formula & symmetry & case & experimental value & method & remark & result \\
\hline
Li3Sb & Fm-3m & -1.6% uniaxial strain along [110] & Li3Sb (Fm-3m): smallest direct gap 3.1 eV (film, optical) & GW (G0W0 from PBEsol) & - & computed lowest direct bandgap 3.250 eV \\
MgO & Fm-3m & -1.6% uniaxial strain along [001] & unstrained MgO (Fm-3m): band gap 7.7 eV (approximate) & LAK & - & computed lowest direct bandgap 6.012 eV \\
B$_3$N$_2$P & I$\bar{4}$m2 & - & - & r²SCAN & - & electron effective mass m* 0.43 m_e \\
TaTiC2 & R-3m & - & - & PET-OMAD-S (machine-learned potential) & - & atomic volume 10.4 Å3/atom \\
Ca$_3$NSb & Pm$\bar{3}$m & - & - & PET-OMAD-S (machine-learned potential) & - & G$_H$ 53.61 GPa; E$_{Hill}$ 124.0 GPa; elastic constant C$_{11}$ 131.6 GPa; elastic constant C$_{12}$ 24.61 GPa; elastic constant C$_{44}$ 53.68 GPa; ν (Hill average) 0.157 \\
Cr3Si-type Mo$_3$Al & - & - & - & EAM (force field) & - & atomic volume 16.5 Å3/atom \\
In$_2$AlPAs$_2$ & I$\bar{4}$m2 & - & - & GGA-PBEsol & doubtful & ε$_∞$ (isotropic average) 12.69; directionally averaged lattice thermal conductivity κ$_L$ at 300 K 19.94 W/(m·K); κ$_L$ perpendicular to c at 300 K 22.59 W/(m·K); κ$_L$,c(300 K) 14.63 W/(m·K); κ$_l$,avg (300 K, no isotope scattering) 19.99 W/(m·K); polarization-averaged long-wavelength refractive index 3.562 \\
TiCuAl & I4mm & - & - & GGA-PBE & - & density of states N(E) averaged over approximately E$_F$ ± 0.2 eV 0.710 states/eV per atom; Fermi velocity averaged over the Fermi surface 2.964 10⁵ m/s \\